BiNbI<sub>8</sub> (C2/m, no. 12) was studied in PET-OMat-S+D3(BJ) (machine-learned potential), where its Hill shear modulus equals 6.61 GPa and its VRH Young's modulus equals 16.97 GPa. Within MACE-MPA-0 (machine-learned potential), SiHfCN (P4/mmm, no. 123) is found to have a Hill shear modulus of 103.1 GPa, a VRH Young's modulus of 270.6 GPa, a C11 of 537.7 GPa, a C12 of 156.4 GPa, a C13 of 160.5 GPa and a C33 of 264.2 GPa. Within PET-OMAD-S (machine-learned potential), double perovskite Cs2AgInBr6 (Fm-3m) is found to have a Hill shear modulus of 10.21 GPa, a VRH Young's modulus of 27.17 GPa, a C11 of 44.51 GPa, a C12 of 17.96 GPa, a C44 of 8.55 GPa and a polycrystalline Poisson's ratio ν (Hill average) of 0.331. FeCoNiPt (P4/mmm, no. 123) was studied in EAM (force field), where its Hill shear modulus equals 49.35 GPa, its VRH Young's modulus equals 135.5 GPa, its C11 equals 250.9 GPa, its C12 equals 140.5 GPa, its C13 equals 170.2 GPa and its C33 equals 174.0 GPa. Measurements on NbN (Fm-3m) find a shear modulus of 165 GPa (Voigt average of elastic constants measured by neutron scattering), a Young's modulus of 400 GPa (sound velocity), a C11 of 608 GPa (295 K, neutron scattering), a C12 of 134 GPa (295 K, neutron scattering), a C44 of 117 GPa (295 K, neutron scattering) and a Poisson's ratio of 0.26 (sound velocity). Within SevenNet-l3i5 (machine-learned potential), NbN (Fm-3m, no. 225) is found to have a Hill shear modulus of 49.77 GPa, a VRH Young's modulus of 141.5 GPa, a C11 of 523.4 GPa, a C12 of 190.6 GPa, a C44 of 15.19 GPa and a polycrystalline Poisson's ratio ν (Hill average) of 0.422. Experiment gives Co (Fm-3m) a Young's modulus of 199.7 GPa (β (fcc), 298 K) and a Poisson's ratio of 0.337 (β (fcc), 298 K). Experiment gives Co (P63/mmc) a shear modulus of 76.3 GPa and a transverse speed of sound of 3.1 km/s (293 K). Experiment gives Co (hcp, P63/mmc) a longitudinal speed of sound of 5798 m/s (polycrystal). Within PET-OMat-S (machine-learned potential), fcc Co is found to have a Hill shear modulus of 97.31 GPa, a VRH Young's modulus of 244.9 GPa, an energy relative to hcp of 17.66 meV per atom, a polycrystalline Poisson's ratio ν (Hill average) of 0.258, an aggregate compressional wave velocity V<sub>P</sub> of 5.757 km/s and a polycrystalline transverse sound velocity of 3.287 km/s. Pb2HfTiO6 (P4mm) was studied in SevenNet-l3i5+D3(BJ) (machine-learned potential), where its Hill shear modulus equals 53.23 GPa, its VRH Young's modulus equals 139.8 GPa, its C11 equals 254.7 GPa, its C12 equals 95.42 GPa, its C13 equals 85.80 GPa and its C33 equals 138.6 GPa. BBiO4 (I-4) was studied in PET-OMat-S (machine-learned potential), where its Hill shear modulus equals 15.64 GPa, its VRH Young's modulus equals 39.16 GPa, its C11 equals 59.24 GPa, its C12 equals 1.29 GPa, its C13 equals 21.03 GPa and its C33 equals 32.80 GPa. Within MACE-MPA-0 (machine-learned potential), CsMgCl3 (R-3m) is found to have a Hill shear modulus of 10.72 GPa, a VRH Young's modulus of 27.18 GPa, a C11 of 31.93 GPa, a C12 of 11.26 GPa, a C13 of 10.43 GPa and a C33 of 50.22 GPa. Within PET-OMat-S (machine-learned potential), RuCo<sub>3</sub>GeSi<sub>3</sub> (R3, no. 146) is found to have a Hill shear modulus of 93.97 GPa, a VRH Young's modulus of 243.1 GPa, a C11 of 316.1 GPa, a C12 of 130.1 GPa, a C13 of 132.4 GPa and a C33 of 344.8 GPa. PbVO<sub>2</sub>Se (P4/mmm, no. 123) was studied in SevenNet-l3i5 (machine-learned potential), where its Hill shear modulus equals 32.92 GPa, its VRH Young's modulus equals 85.89 GPa, its C11 equals 190.1 GPa, its C12 equals 163.9 GPa, its C13 equals 42.54 GPa and its C33 equals 43.98 GPa. Within SevenNet-l3i5 (machine-learned potential), RuIr2NbO8 (Cmm2) is found to have a Hill shear modulus of 70.64 GPa and a VRH Young's modulus of 191.9 GPa. Within SevenNet-0 (machine-learned potential), L12 Fe3Pt (Pm-3m) is found to have a Hill shear modulus of 29.46 GPa, a VRH Young's modulus of 83.16 GPa, a C11 of 164.3 GPa, a C12 of 153.0 GPa, a C44 of 73.42 GPa and a polycrystalline Poisson's ratio ν (Hill average) of 0.412. Cu<sub>2</sub>InGaO<sub>4</sub> (P-3m1, no. 164) was studied in SevenNet-l3i5+D3(BJ) (machine-learned potential), where its Hill shear modulus equals 44.21 GPa, its VRH Young's modulus equals 120.6 GPa, its C11 equals 187.6 GPa, its C12 equals 92.23 GPa, its C13 equals 112.5 GPa and its C33 equals 418.5 GPa. Within MACE-MPA-0 (machine-learned potential), Ag<sub>2</sub>CuSn (Pm, no. 6) is found to have a Hill shear modulus of 18.47 GPa, a VRH Young's modulus of 51.12 GPa, a polycrystalline Poisson's ratio ν (Hill average) of 0.384, an aggregate compressional wave velocity V<sub>P</sub> of 3.258 km/s, a polycrystalline transverse sound velocity of 1.412 km/s and a θ<sub>D</sub> from elastic constants of 181.7 K. BGaAlSb3 (P3m1) was studied in PET-MAD-S 1.6 (machine-learned potential), where its Hill shear modulus equals 36.35 GPa, its VRH Young's modulus equals 90.74 GPa, its C11 equals 107.0 GPa, its C12 equals 33.10 GPa, its C13 equals 31.59 GPa and its C33 equals 136.9 GPa. Pt<sub>2</sub>Ni<sub>2</sub>SiGe<sub>3</sub> (Pm, no. 6) was studied in PET-OMat-S (machine-learned potential), where its Hill shear modulus equals 46.23 GPa and its VRH Young's modulus equals 124.5 GPa. When GaSb (cubic, F-43m) at ambient pressure is measured, the Young's modulus is 76 GPa (298 K). When GaSb (phase not stated) at ambient pressure is measured, the shear modulus is 34.2 GPa (isotropic average). wurtzite GaSb (under 0.5 GPa) was studied in GGA-PBE (remark: doubtful), where its Hill shear modulus equals 25.96 GPa, its VRH Young's modulus equals 65.87 GPa, its C11 equals 83.52 GPa, its C12 equals 37.27 GPa, its C13 equals 19.89 GPa and its C33 equals 105.8 GPa. Within r²SCAN, rock-salt ScN (Fm-3m, no. 225) is found to have a Hill shear modulus of 167.8 GPa, a VRH Young's modulus of 399.1 GPa, a C11 of 419.3 GPa, a C12 of 111.0 GPa and a C44 of 177.7 GPa. Cs4SnS4 (P-43m) was studied in GGA-PBEsol, where its Hill shear modulus equals 7.12 GPa, its VRH Young's modulus equals 18.44 GPa, its C11 equals 26.94 GPa, its C12 equals 9.00 GPa and its C44 equals 6.10 GPa. Experiment gives CdSe (P63mc) a shear modulus of 15.3 GPa and a Young's modulus of 42 GPa. Within PET-MAD-S 1.6 (machine-learned potential), CdSe (Fm-3m, no. 225) is found to have a Hill shear modulus of 30.31 GPa, a VRH Young's modulus of 78.44 GPa and a ΔE relative to P3221 of 17.53 meV per atom. B4N3P (P3m1) was studied in PET-OMat-S (machine-learned potential), where its Hill shear modulus equals 99.76 GPa, its VRH Young's modulus equals 265.3 GPa, its C11 equals 320.0 GPa, its C12 equals 256.0 GPa, its C13 equals 127.6 GPa and its C33 equals 721.8 GPa. Within GGA-PBE, HfPtSi (Pnma) is found to have a Hill shear modulus of 101.5 GPa and a VRH Young's modulus of 258.6 GPa. InGaSe<sub>2</sub> (R3m, no. 160) was studied in LDA, where its Hill shear modulus equals 18.02 GPa, its VRH Young's modulus equals 45.17 GPa, its C11 equals 84.78 GPa, its C12 equals 25.04 GPa and its C13 equals 13.39 GPa.